DFT results

| Crystal | Symmetry | Method | Electron-phonon coupling constant λ | measured |
|---|---|---|---|---|
| C14 Laves phase Tc$_2$Sc | P6$_3$/mmc, #194 | linear response in PBEsol | 1.41 | - |
| TiCu$_3$Se$_4$ | P$\bar{4}$3m, #215 | linear response in PBEsol | 0.50 | - |
| Rh$_3$Ca$_2$P | R$\bar{3}$m, #166 | linear response in PBEsol | 0.53 | - |
| Pd$_2$CaAs$_2$ | I4/mmm, #139 | linear response in PBEsol | 0.57 | electron–phonon coupling constant = 0.474 (by McMillan's formula, inverted McMillan formula from Tc and the Debye temperature) |
| AgSe$_2$ | Pnnm, #58 | linear response in PBEsol | 0.59 | - |
| Li$_5$Si$_2$ | R$\bar{3}$m, #166 | linear response in r²SCAN | 0.26 | - |
| HfPb2 | P6222 | linear response in PBEsol | 0.47 | - |
| RhCdSb | F-43m | linear response in PBEsol | 0.70 | - |
| MoScB$_3$ | Cmcm, #63 | linear response in r²SCAN | 0.31 | - |
| Nb$_2$GeB$_2$ | P6$_3$/mmc, #194 | linear response in r²SCAN | 0.38 | - |
| BiCdHf | P4/nmm, #129 | linear response in PBEsol | 0.20 | - |
| C15 LaRh2 | Fd-3m | linear response in PBEsol | 0.29 | - |
| GaZnLi$_2$ | F$\bar{4}$3m, #216 | linear response in PBEsol | 0.35 | - |
| Zn$_2$ZrSc | Fm$\bar{3}$m, #225 | linear response in PBEsol | 0.44 | - |
| RhCaGe$_2$ | Cmcm, #63 | linear response in PBEsol | 0.82 | - |
| CdZr | P4/nmm, #129 | linear response in PBEsol | 0.57 | - |